Computed values

Within r2SCAN+rVV10, Li2PSe4Tl [I-42m] is found to have a convex hull distance ΔE_hull of 6 meV atom⁻¹, a cohesive energy (E_coh) of 3.23 eV per atom, a density of 4.85 g/cc and a ΔEf with SOC of -0.716 eV per atom.

Within r2SCAN+U, Cl6CsNaNp [P-31c] is found to have a magnetic polarization J of 0.10 T.

Within r2SCAN+rVV10, C18H16 [P21/c] is found to have a density-of-states mass of conduction electrons of 2.9 m_e, an effective DOS Nc (T = 300 K) of 1.2e+20 cm^-3, an energy separation between the two lowest conduction bands of 0.00 eV, an effective mass of holes of 5.0 m_e, a hole DOS effective mass of 10 m_e and an effective valence band density of states (300 K) of 8.5e+20 cm^-3.

Within r2SCAN, NbO2 [P21/c] is found to have a second-order elastic constant C44 of 105 GPa, a second-order elastic constant C55 of 93.0 GPa, a second-order elastic constant C66 of 88.3 GPa, a second-order elastic constant C15 of 30.8 GPa, a second-order elastic constant C25 of -5.7 GPa and a second-order elastic constant C35 of 23.2 GPa.

Within r2SCAN, CaFeMnSi2 [I-4m2] is found to have a (ρλ)_max (worst transport axis) of 37.8 ×10⁻¹⁶ Ω m².

Within HSE06, Cl6CsNpSr [P-31c] is found to have a theoretical direct band gap of 3.84 eV.

MgSc4Y [P4/mmm] was studied in r2SCAN, where its theoretical electronic band gap equals 0.00 eV.

Within r2SCAN, LaZr2Zn9 [R-3m] is found to have an atomic volume of 17.1 A^3/atom.

Within r2SCAN+rVV10, BiIn4Te2 [C2/m] is found to have a second-order elastic constant C44 of 5.5 GPa, a second-order elastic constant C55 of 13.2 GPa, a second-order elastic constant C66 of 20.2 GPa, a second-order elastic constant C15 of 6.9 GPa, a second-order elastic constant C25 of 6.4 GPa and a second-order elastic constant C35 of 1.2 GPa.

BaTe2F10 [C2/c] was studied in r2SCAN+SOC, where its VB spin splitting equals 0.00 meV, its α (VB spin splitting) equals 0.00 eV Å, its spin splitting of the conduction band equals 0.00 meV and its conduction-band spin-splitting coefficient α equals 0.00 eV Å.

Within r2SCAN, LiEuGe2 [Pnma] is found to have an unscreened plasma frequency of 1.76 eV, an RMS Fermi velocity of 2.19 ×10⁵ m/s, a ρλ of 37.0 ×10⁻¹⁶ Ω m², a lowest Drude plasma frequency of 1.40 eV, a maximum Drude plasma frequency of 1.94 eV and a ρλ along the most favorable axis of 32.5 ×10⁻¹⁶ Ω m².

Within r2SCAN+rVV10, Cl5PuSn [P21/m] is found to have an average Bader volume of Pu of 19.9 Å³, an average Bader volume of Sn of 22.0 Å³ and an average Bader volume of Cl of 29.3 Å³.

Within r2SCAN, MnAl2Ge [Cmcm] is found to have an average partial charge on manganese by Bader partitioning of -1.07 e, an average partial charge on aluminum by Bader partitioning of 1.10 e and an average partial charge on germanium by Bader partitioning of -1.12 e.

Within r2SCAN, tetragonal perovskite TiSnO3 [P4mm] is found to have a second-order elastic constant C11 of 190 GPa, a second-order elastic constant C12 of 90.2 GPa, a second-order elastic constant C13 of 51.3 GPa, a second-order elastic constant C33 of 58.3 GPa, a second-order elastic constant C44 of 27.8 GPa and a second-order elastic constant C66 of 105 GPa.

C2Ga2MnV3 [P3m1] was studied in r2SCAN, where its site-projected magnetic moment of Mn equals 2.58 μB.

Within r2SCAN, AgFe2Pd9 [P4/mmm] is found to have an average partial charge on iron by Bader partitioning of 0.86 e, an average partial charge on palladium by Bader partitioning of -0.21 e and an average partial charge on silver by Bader partitioning of 0.13 e.

Within r2SCAN, the Mössbauer signal from 193Ir nuclei in Fe3Ir4Ni [I4/mmm] is found to have a δIS (Ir, rel. to Ir metal) of 0.46 mm/s.

IIn3Te3 [Pnma] was studied in r2SCAN+rVV10, where its me* equals 0.29 m_e.

Mn(N2H5)2(SO4)2 (manganese hydrazinium sulfate) [P-1] was studied in r2SCAN+U+rVV10, where its atomic volume equals 8.7 A^3/atom. Experiment gives it a volume of 8.91 Å³/atom (120 K, diffraction).

BaLa5S8 [I-4] was studied in r2SCAN, where its theoretical electronic band gap equals 0.00 eV.

Within r2SCAN+rVV10, Ba2NZn [Pnma] is found to have an average partial charge on barium by Bader partitioning of 1.18 e, an average partial charge on zinc by Bader partitioning of -0.66 e and an average partial charge on nitrogen by Bader partitioning of -1.70 e.

Within r2SCAN, CCl14Zr6 [Cmce] is found to have an average Bader volume of Zr of 13.0 Å³, an average Bader volume of C of 15.3 Å³ and an average Bader volume of Cl of 28.9 Å³.

Within r2SCAN, Pt2AuZn [R-3m] is found to have a real part of the relative permittivity at 633 nm of -11 and an imaginary part of the dielectric function at 633 nm of 14.

Within r2SCAN, Cu4HfRh [F-43m] is found to have a real part of the relative permittivity at 633 nm of 4.1 and an imaginary part of the dielectric function at 633 nm of 21.

Within r2SCAN, Fe5Ir [Cmmm] is found to have a width of the photon-energy range with hyperbolic dispersion of 0.00 eV and an average imaginary part of the interband relative permittivity (800–2500 nm) of 46.

La6SbSi2Te3 [C2/m] was studied in r2SCAN+rVV10, where its N_5p(EF) of Te in states/(eV·Te atom) equals 0.045.

In2TiV [P4/mmm] was studied in r2SCAN, where its average partial charge on titanium by Bader partitioning equals 0.83 e, its average partial charge on vanadium by Bader partitioning equals 0.57 e and its average partial charge on indium by Bader partitioning equals -0.70 e.

Within r2SCAN, Sr2PdGa7 [P-4m2] is found to have a shear modulus G of 22.8 GPa, an E of 61.1 GPa, a Poisson's ratio of 0.34, a density of 6.23 g/cc, a bulk modulus −V(∂P/∂V) of 62.8 GPa and an elastic anisotropy (universal index) of 0.54.

Within r2SCAN, HgO3Zn2 [Fdd2] is found to have an enthalpy of formation of -1.14 eV per atom.

Within r2SCAN, F4FrRh [C2/c] is found to have a density-of-states mass of conduction electrons of 5.1 m_e, an effective DOS Nc (T = 300 K) of 2.9e+20 cm^-3, an energy separation between the two lowest conduction bands of 0.98 eV, an effective mass of holes of 5.2 m_e, a hole DOS effective mass of 9.2 m_e and an effective valence band density of states (300 K) of 7e+20 cm^-3.

Within r2SCAN, CoGa3Ru2Sc3 [P-62m] is found to have a main component Vzz of the EFG tensor at Sc of 1.63 ×10²¹ V/m², an asymmetry parameter of the electric field gradient at Sc of 0.25, a size of the Sc NMR quadrupolar coupling CQ of 8.69 MHz, a highest pure quadrupole resonance frequency of scandium of 1.85 MHz, a main component Vzz of the EFG tensor at Co of 9.90 ×10²¹ V/m² and an asymmetry parameter of the electric field gradient at Co of 0.00.

C7H14NNaO9P2 [P-1] was studied in r2SCAN+rVV10 shifted to the HSE06 gap, where its direct absorption onset at α = 1 μm⁻¹ equals 4.57 eV, its theoretical energy difference ΔE (absorption onset minus band gap) equals 0.03 eV, its direct absorption onset at α = 10 μm⁻¹ equals 4.57 eV, its direct optical absorption coefficient α at λ = 589 nm equals 0.00 per μm and its ideal solar cell efficiency η (thickness L = 0.5 μm, direct absorption) equals 0.0 %.